AlBa2GeP in P21/m, monoclinic; r2SCAN; E_f: -0.87 eV atom⁻¹
zinc-blende BP, -2.4% biaxial strain parallel to (111); DD-RSH-CAM; computed E_g: 1.74 eV; vs lab value: unstrained BP (F-43m): band gap = 2.0 eV (300 K)